Calculated properties

At the SCAN level, iridium disulphide (space group Pnma) shows a lattice parameter along the a axis of 19.866 Å, a unit-cell parameter b of 3.567 Å and a c-axis lattice parameter of 5.632 Å. When it is measured, a = 19.791, b = 3.567, c = 5.624 Å (diffraction, on the paper's own axes).

According to BLYP, rutile tin(IV) oxide (space group P42/mnm) has an ion-clamped dielectric constant of 5.10. In experiments on it, the electronic permittivity is 3.92 (rutile, low temperature).